## rhombohedral NaAs$_{3}$ in R$\bar{3}$m, No. 166
PET-MAD-S 1.6 (machine-learned potential) results
volume: 34.4 Å³/atom

## PdTe2 in P-3m1, at 2 GPa
revPBE results
volume: 25.3 Å³/atom
measured: PdTe2 (P-3m1) at ambient pressure: volume = 23.90 Å³/atom (113 K, diffraction)

## tetragonal WMo$_{3}$ in P4/mmm, No. 123
DFT-PBEsol results
phonon-limited resistivity at 300 K: 5.4 μΩ cm

## face-centered cubic Au
DFT-PBEsol results
elastic constant C44: 34.88 GPa
Drude plasma energy (mean over directions): 8.928 eV
resistivity times mean free path, ρλ (mean over directions): 8.361 10⁻¹⁶ Ω m²
Poisson's ratio (Hill average): 0.435
longitudinal speed of sound in a polycrystal: 3.278 km/s
transverse speed of sound in a polycrystal: 1.109 km/s
measured: C44 = 42 GPa (fcc, 298 K), plasma energy = 9.01 eV (unscreened Drude value), Poisson's ratio = 0.44 (annealed), longitudinal speed of sound = 3240 m/s (293 K, hard drawn), transverse speed of sound = 1200 m/s (293 K, hard drawn)

## B2 MgPd, +2% (001) biaxial strain
RPBE results
remark: doubtful
mean Fermi velocity: 7.238 10⁵ m/s
energy relative to the unstrained cell: -3.399 meV/atom

## hexagonal Zr$_{2}$AlN in P6$_{3}$/mmc, No. 194
PW91 results
remark: doubtful: it includes the strain energy of another functional's geometry
energy of formation: -1.14 eV/atom

## zinc-blende BeSe in F-43m, at 8 GPa
PET-OMAD-S (machine-learned potential) results
longitudinal speed of sound in a polycrystal: 6.221 km/s
transverse speed of sound in a polycrystal: 3.460 km/s
elastic Debye temperature: 460.4 K

## HfZrTi2N4 in P4mm
DFT-PBEsol results
elastic constant C33: 565.0 GPa
elastic constant C44: 136.0 GPa
Poisson's ratio (Hill average): 0.242
longitudinal speed of sound in a polycrystal: 7.785 km/s
transverse speed of sound in a polycrystal: 4.542 km/s
elastic Debye temperature: 683.2 K